Calculated properties

* half-Heusler TiCoSb (F-43m), +2.4% uniaxial strain along [110]: DFT (LDA) E_strain 5.755 meV/atom, uniaxial tensile stress (negative in compression) 4.646 GPa
* NiPt2 (Fm-3m): DFT (PBEsol) volume 15.2 A^3/atom
* VNbSe4 (P2_1/c): HSE06+D3(BJ) net magnetization 0.34 Bohr magnetons per atom
* PtLiSi (F-43m), +3% biaxial strain in the (001) plane, other dimensions held: AM05 lowest Γ-point phonon frequency excluding acoustic modes (imaginary reported as negative) 232.4 cm^-1
* SnWO5 (Amm2): PW91 (remark: doubtful: it includes the strain energy of another functional's geometry) formation energy -1.84 eV/atom
* AuCrS2 (R-3m): hybrid DFT (HSE06) (remark: not the ground state) net magnetization 0.75 Bohr magnetons per atom
* Te-I, +2% biaxial strain in the (0001) plane: PBE+D3(BJ) volume 32.8 A^3/atom [measured: unstrained Te (P3121): volume = 33.94 Å³/atom (diffraction)]
* AlB2N3 (P63mc), +1% biaxial strain in the (0001) plane: DFT (PBEsol) volume 7.5 A^3/atom
* CsLiNb2O6 (R3): MACE-MPA-0+D3(BJ) (machine-learned potential) volume 17.6 A^3/atom
* Ge3N4 (P31c), +1.2% uniaxial strain along [0001]: HSE06@PBE calculated band gap 3.69 eV
* Cu2ZnSnSe4 (Ama2): DFT (PBE) volume 24.1 A^3/atom [measured: Cu2ZnSnSe4 (I-42m): volume = 22.93 Å³/atom (diffraction)]
* BeCo2O3 (Imm2), -1% biaxial strain in the (001) plane: DFT (PBE) lattice constant a 2.908 Å, lattice parameter b 9.001 Å, c-axis length 4.423 Å, density ρ 5.018 g/cm3, mean nearest-neighbour (NN) spacing 1.742 Å, shortest bond length from O to its first coordination sphere 1.639 Å
* TiSSe, atomically thin sheet: DFT (PBEsol) (remark: doubtful) ionization energy 6.21 eV
* spinel Mg2SiO4, -1% biaxial strain in the (001) plane: DFT (PBEsol) volume 9.4 A^3/atom [measured: unstrained Mg2SiO4 (Fd-3m): volume = 9.36 Å³/atom (diffraction)]
* Rb2K3Cl5 (C2/m), -1.2% biaxial strain in the (010) plane: SevenNet-0 (machine-learned potential) E_strain 0.747 meV/atom, mean in-plane stress σ∥ (positive = tensile) -0.344 GPa
* Hg3SeTe2 (P3m1): DFT (PBEsol) (remark: doubtful) elastic stiffness constant C44 12.04 GPa, Hill-averaged Poisson ratio 0.369, vL (polycrystal) 2.776 km s⁻¹, polycrystalline shear wave velocity 1.264 km s⁻¹, Debye temperature from elastic wave velocities 132.8 K
* NaBSe2 (P3m1): hybrid DFT (HSE06) calculated lowest direct bandgap 0.277 eV
* ScSr2VO6 (P4/mmm): DFT (PBE) density ρ 4.824 g/cm3, mean nearest-neighbour (NN) spacing 2.091 Å, lattice constant a 4.001 Å, c-axis length 7.895 Å, avg. NN distance at the Sr site (12 neighbors) 2.820 Å
* Sn2NP (R-3m): rev-vdW-DF2 volume 18.6 A^3/atom
* ordered In0.5Ga0.5Sb (C222): DFT (LDA) volume 24.5 A^3/atom
* NbPtNi (Imm2): DFT (r2SCAN) (remark: doubtful: it includes the strain energy of another functional's geometry) formation energy -0.50 eV/atom
* Pb2CuIn (P4/mmm): MACE-MPA-0 (machine-learned potential) lowest Γ-point phonon frequency excluding acoustic modes (imaginary reported as negative) -43.72 cm^-1
* SrLuNi2O5 (Pmma): PBE+U lattice constant a 7.605 Å, lattice parameter b 3.807 Å, c-axis length 7.550 Å
* PbBiFeTiO6 (Imm2), -1.5% biaxial strain in the (100) plane, other dimensions held: DFT (r2SCAN) hole effective mass mh* harmonically averaged over directions 0.512 m_e, max. atomic spin moment ms 4.020 Bohr magnetons, E_strain 4.971 meV/atom, mean in-plane stress σ∥ (positive = tensile) -3.609 GPa
* Zn3InGaO6 (R3m), +3.6% biaxial strain in the (0001) plane: MACE-MPA-0+D3(BJ) (machine-learned potential) E_strain 21.19 meV/atom, mean in-plane stress σ∥ (positive = tensile) 7.381 GPa
* HfZrMoN3 (Imm2): DFT (PBE) calculated band gap 0.00 eV
* HgZn5Se6 (Pm): DFT (r2SCAN) calculated band gap 1.12 eV
* 21R-SiC (R3m), -3% uniaxial strain along [1-100], other dimensions held: DFT (PBEsol) E_strain 14.98 meV/atom, uniaxial tensile stress (negative in compression) -15.65 GPa
* Cd5S2SeTe2 (R3m): rSCAN calculated lowest direct bandgap 0.326 eV
* CdZnSi2O6 (R3), +4.5% biaxial strain in the (0001) plane, other dimensions held: DFT (PBEsol) electron effective mass m* 0.27 m_e
* berlinite AlPO4 (P3_221), at 20 GPa: DFT (PBE) electron effective mass m* 0.46 m_e
* Ti2WMoSi4 (Pmm2), +3% biaxial strain in the (001) plane: MACE-MPA-0 (machine-learned potential) (remark: doubtful: it relaxed to a cell whose proportions differ from the given one's by over 8%) volume 14.6 A^3/atom